At the r2SCANh level, monoclinic MoO2 in P21/c shows a length of lattice vector a of 5.534 Å, a lattice parameter b of 4.857 Å, a c-axis lattice parameter of 5.623 Å and a crystallographic angle β of 119.77 °. Experimentally, MoO2 (P21/c) has a = 4.86, c = 2.79 Å (distorted rutile, rutile-type subcell of distorted structure, on the paper's own axes). At the r2SCAN-L level, titanium trisulphide in P2_1/m, #11 shows a length of lattice vector a of 5.039 Å, a lattice parameter b of 3.413 Å, a c-axis lattice parameter of 9.012 Å and a crystallographic angle β of 97.53 °. In experiments on it, a = 4.968, b = 3.401, c = 8.81 Å (295 K, powder X-ray diffraction, on the paper's own axes). At the RPBE level, AlB2-type titanium diboride shows a length of lattice vector a of 3.049 Å and a c-axis lattice parameter of 3.247 Å. In experiments on it, a = 3.028 Å (hexagonal). According to HSE06, B3Ca5FO9 in Cm, #8 has a length of lattice vector a of 8.131 Å, a lattice parameter b of 16.078 Å, a c-axis lattice parameter of 3.541 Å and a crystallographic angle β of 100.79 °. Measurements on B3Ca5FO9 (Cm) find a = 8.129, b = 16.051, c = 3.539 Å (diffraction structure determination, on the paper's own axes). According to SCAN, KB6 in Pm-3m has a length of lattice vector a of 4.199 Å. When it is measured, a = 4.233 Å (cubic). According to r2SCAN+rVV10, EuGeKS4 in P2_1, #4 has a length of lattice vector a of 6.617 Å, a lattice parameter b of 6.665 Å, a c-axis lattice parameter of 8.522 Å and a crystallographic angle β of 107.71 °. According to r2SCAN+rVV10, δ-yttrium sesquisulfide has a length of lattice vector a of 10.172 Å, a lattice parameter b of 4.014 Å, a c-axis lattice parameter of 17.570 Å and a crystallographic angle β of 98.66 °. At the r2SCAN-L level, AsSe2Tl in P2_1/c, #14 shows a length of lattice vector a of 6.405 Å, a lattice parameter b of 24.266 Å, a c-axis lattice parameter of 12.725 Å and a crystallographic angle β of 108.10 °. According to PBE, CsCl-type RuSc has a length of lattice vector a of 3.211 Å. As measured, it has a = 3.203 Å (CsCl type). According to PBE, dimercury difluoride in I4/mmm, #139 has a length of lattice vector a of 3.896 Å and a c-axis lattice parameter of 10.899 Å. Experimentally, it has a = 3.67, c = 10.9 Å (D3_1 type). At the r²SCAN level, C15 LaRu2 in Fd-3m, #227 shows a length of lattice vector a of 7.688 Å. Measurements on it find a = 7.702 Å (cubic Laves phase, MgCu2 type). According to rVV10, zinc(II) bromide in I4_1/acd, #142 has a length of lattice vector a of 11.230 Å and a c-axis lattice parameter of 22.185 Å. When it is measured, a = 11.434, c = 21.8 Å. According to PBE, β-potassium tetrahydridoborate has a length of lattice vector a of 4.751 Å and a c-axis lattice parameter of 6.669 Å. When KBH4 (P42/nmc) is measured, a = 4.684, c = 6.571 Å (diffraction). At the BEEF-vdW level, I6TeTl2 in P2_1/c, #14 shows a length of lattice vector a of 8.193 Å, a lattice parameter b of 8.746 Å, a c-axis lattice parameter of 14.224 Å and a crystallographic angle β of 124.49 °. In experiments on I6TeTl2 (P21/c), a = 7.765, b = 8.174, c = 13.756 Å (X-ray powder diffraction, on the paper's own axes). At the r2SCAN0 level, ClO8Pb2Se2V in P2_1, #4 shows a length of lattice vector a of 8.384 Å, a lattice parameter b of 5.269 Å, a c-axis lattice parameter of 10.792 Å and a crystallographic angle β of 112.43 °. When ClO8Pb2Se2V (P21) is measured, a = 8.333, b = 5.317, c = 10.71 Å (single crystal, 293 K, single-crystal X-ray diffraction, on the paper's own axes). According to B3LYP, zircon dysprosium orthovanadate has a length of lattice vector a of 7.182 Å and a c-axis lattice parameter of 6.318 Å. When it is measured, a = 7.143, c = 6.313 Å (zircon).